Benchmark for LiRhGa2 (Fm-3m)

### Lattice constant a
| source | value | notes |
|---|---|---|
| DFT (PBEsol) | 5.985 Å | calculated |
| DFT (PBE) | 6.082 Å | calculated |
| r2SCAN meta-GGA | 6.007 Å | calculated |
| experiment | 6 Å | single crystal, 295 K, single-crystal X-ray diffraction |
| experiment | 6.007 Å | diffraction |

### Band gap
| source | value | notes |
|---|---|---|
| DFT (PBE) | 0.00 eV | calculated |
| HSE06 hybrid DFT | 0.00 eV | calculated |
| SG4 | 0.00 eV | calculated |
| r2SCAN+rVV10 | 0.00 eV | calculated |
| revPBE | 0.00 eV | calculated |
| DFT (PBEsol) | 0.00 eV | calculated |
| rSCAN | 0.00 eV | calculated |
| MS2 | 0.00 eV | calculated |
| vdW-DF-cx | 0.00 eV | calculated |
| WC | 0.00 eV | calculated |
| PBEsol+DMFT | 0.00 eV | calculated |
| r2SCAN meta-GGA | 0.00 eV | calculated |
| revTPSS | 0.00 eV | calculated |
| DFT-LDA | 0.00 eV | calculated |
| experiment | 0 eV | a metal, no gap |

### Electron-phonon coupling
| source | value | notes |
|---|---|---|
| linear response in PBEsol | 0.73 | calculated |
| experiment | 0.52 | polycrystal, by McMillan's formula, inverted McMillan formula from Tc and the Debye temperature |

### Superconducting temperature
| source | value | notes |
|---|---|---|
| anisotropic Eliashberg theory in PBEsol | 3.7 K | calculated |
| isotropic Eliashberg theory in PBEsol | 3.5 K | calculated |
| experiment | 2.4 K | by heat capacity and magnetic susceptibility, on a polycrystal |

### Debye temperature
| source | value | notes |
|---|---|---|
| r2SCAN meta-GGA | 326 K | calculated |
| experiment | 320 K | polycrystal, calorimetric, T³ term of the low-temperature heat capacity |

### Volume
| source | value | notes |
|---|---|---|
| DFT (PBE) | 14.03 Å³/atom | calculated |
| MS2 | 13.52 Å³/atom | calculated |
| r2SCAN meta-GGA | 13.55 Å³/atom | calculated |
| revTPSS | 13.36 Å³/atom | calculated |
| AM05 | 13.37 Å³/atom | calculated |
| PET-MAD-S 1.6 (machine-learned potential) | 13.64 Å³/atom | calculated |
| DFT (PBEsol) | 13.42 Å³/atom | calculated |
| PET-OMAD-S (machine-learned potential) | 13.39 Å³/atom | calculated |
| PET-OMat-S (machine-learned potential) | 14.05 Å³/atom | calculated |
| CHGNet 0.3.0 (machine-learned potential) | 14.23 Å³/atom | calculated |
| DFT-LDA | 13.13 Å³/atom | calculated |
| vdW-DF-cx | 13.87 Å³/atom | calculated |
| WC | 13.66 Å³/atom | calculated |
| r2SCAN+rVV10 | 13.41 Å³/atom | calculated |
| experiment | 13.55 Å³/atom | diffraction |